First-principles data

Within PBEsol, ScLiCs2Cl6 (space group R-3m) (remark: doubtful) is found to have a CBM effective mass of 2.45 m0.
lithium nitride (space group P6/mmm) was studied in PBEsol, where its lowest ω_opt(Γ) (< 0 if imaginary) equals -96.77 cm^-1.
Within PBE, a sheet of PtSTe (remark: doubtful) is found to have an IP of 3.48 eV.
Measurements on unstrained BaTiO3 (tetragonal perovskite, P4mm) find a highest zone-centre phonon of 520 cm⁻¹ (powder, 300 K, Raman spectroscopy). Within PBE, tetragonal perovskite BTO (+0.5% [001] uniaxial strain) (remark: without LO-TO splitting) is found to have a highest Γ-point phonon frequency of 565 cm^-1.
Within LDA, B2 TiCu (space group Pm-3m) (remark: doubtful) is found to have an electronic density of states near the Fermi level (within about 0.2 eV) of 1.337 states/eV per atom and a spin polarization around the Fermi energy of 0.68 %.
Within LDA, AlGa2YN4 (space group P-42m) is found to have a reciprocal of the direction-averaged inverse hole effective mass of 1.220 m0.
Within PBE, CuRuTa2 (space group P4mm) is found to have a computed electronic band gap of 0.00 eV.
Within LAK, Co2SiGe (space group Pmc21) (+1.6% uniaxial strain along [100], other dimensions held) is found to have an electronic density of states near the Fermi level (within about 0.2 eV) of 0.634 states/eV per atom.
Within PBE, AuYNa2Br6 (space group Fm-3m) is found to have a computed electronic band gap of 1.61 eV.
Within PBEsol, PtNi3Si4 (space group Cmmm) (on the lattice of PtNi3Al4) is found to have an electronic density of states near the Fermi level (within about 0.2 eV) of 0.367 states/eV per atom.
Within vdW-DF, In2AsBi (space group P-4m2) is found to have a mean atomic volume of 30.1 Å3/atom.
Within PBE0@PBE, AlGaN2 (space group R-3m) ((0001)-plane biaxial strain: -1%) is found to have a computed electronic band gap of 4.45 eV.
NiPtCoFe3 (space group P4mm) (+1% biaxial (001) strain at constant perpendicular cell length) was studied in revPBE, where its magnetic moment per atom equals 1.85 Bohr magnetons per atom.
ZrHfGe2O8 (space group I-4m2) was studied in MACE-MPA-0 (machine-learned potential), where its Voigt–Reuss–Hill shear modulus equals 76.73 GPa, its Young's modulus E in the Hill approximation equals 203.4 GPa, its elastic stiffness c11 equals 329.7 GPa, its elastic stiffness c12 equals 75.81 GPa, its elastic stiffness c13 equals 137.7 GPa and its elastic stiffness c33 equals 415.1 GPa.
perovskite AlTi3N (+1% [110] uniaxial strain) was studied in LDA, where its uniaxial normal stress (compression negative) equals 1.100 GPa.
LuTaO4 (space group P-4m2) (at 3 GPa) was studied in PBEsol (remark: doubtful), where its lattice parameter c equals 5.189 angstrom, its avg. NN distance r_NN equals 2.065 angstrom and its largest O–ligand distance in the first coordination shell equals 2.522 angstrom.
Within LDA, alane (space group R-3c) ((0001)-plane biaxial strain: -0.8%) is found to have a lowest ω_opt(Γ) (< 0 if imaginary) of 272.5 cm^-1.
Ga2TeSe (space group P-3m1) was studied in MACE-MPA-0+D3(BJ) (machine-learned potential), where its mean atomic volume equals 27.0 Å3/atom.
Within revPBE, TlMgAg4La2 (space group P4/mmm) (remark: doubtful: it includes the strain energy of another functional's geometry) is found to have an E_f of -0.22 eV per atom.
Within PBEsol, Nb2CN (space group R-3m) ((0001)-plane biaxial strain: -2.25%) is found to have an out-of-plane strain ε_⊥ for the (0001) orientation of 2.167 %.
Within PBE, Ti3CN2 (space group P-3m1) ((0001)-plane biaxial strain: +1.6%) is found to have an out-of-plane strain ε_⊥ for the (0001) orientation of -0.922 %.
Within PBE, cubic perovskite strontium hafnate is found to have a mean atomic volume of 14.2 Å3/atom.
Experimentally, VSi2 (P6222) has a C33 of 422.3 GPa (experimental value quoted from Chu et al. 1996), a C44 of 135.7 GPa (experimental value quoted from Chu et al. 1996), a Poisson's ratio of 0.167, a longitudinal speed of sound of 8.757 km/s (ultrasonic), a transverse speed of sound of 5.535 km/s (ultrasonic) and a Debye temperature of 665 K (calorimetric, low-temperature specific heat). C40 vanadium disilicide (space group P6222) was studied in LDA, where its elastic stiffness c33 equals 477.0 GPa, its elastic stiffness c44 equals 149.3 GPa, its Poisson's ratio ν_H in the Hill approximation equals 0.168, its speed of sound (longitudinal, polycrystalline) equals 9.210 km s⁻¹, its speed of sound (shear waves, polycrystal) equals 5.816 km s⁻¹ and its elastic-constant Debye temperature T_D equals 827.9 K.
CdMgTe2 (space group R3m) was studied in r²SCAN, where its mean atomic volume equals 34.5 Å3/atom.
Measurements on AgAlO2 (R-3m) find a highest zone-centre phonon of 711 cm⁻¹ (3-layer polytype, powder, Raman). delafossite AgAlO2 (space group R-3m) was studied in PBEsol (remark: without LO-TO splitting), where its highest Γ-point phonon frequency equals 695 cm^-1.
Within r²SCAN, Ga3InN4 (space group P-6m2) is found to have a CBM effective mass of 0.12 m0.
AlGaIn2O6 (space group P-6m2) (+1.5% [11-20] uniaxial strain) was studied in HSE06+D3(BJ)-ATM, where its computed direct gap E_g,dir equals 4.067 eV.
MoNb (space group Cmm2) (-1.5% biaxial (001) strain at constant perpendicular cell length) was studied in r²SCAN, where its electronic density of states near the Fermi level (within about 0.2 eV) equals 0.614 states/eV per atom, its energy relative to the unstrained structure equals 12.62 meV atom⁻¹ and its ⟨σ_∥⟩ (tension positive) equals -7.863 GPa.
Within GW (G0W0 from PBE), Al3GaP2As2 (space group Pm) ((001)-plane biaxial strain: +2%) is found to have a computed electronic band gap of 2.02 eV.
InSc4N5 (space group R-3m) (+1% [11-20] uniaxial strain) was studied in PET-OMAD-S (machine-learned potential), where its mean atomic volume equals 11.5 Å3/atom.
Si3Ge3N8 (space group Pm) was studied in r²SCAN, where its mean atomic volume equals 11.3 Å3/atom.
zinc metasilicate (space group R32) was studied in rigid-ion Morse (force field), where its lowest ω_opt(Γ) (< 0 if imaginary) equals 146.0 cm^-1.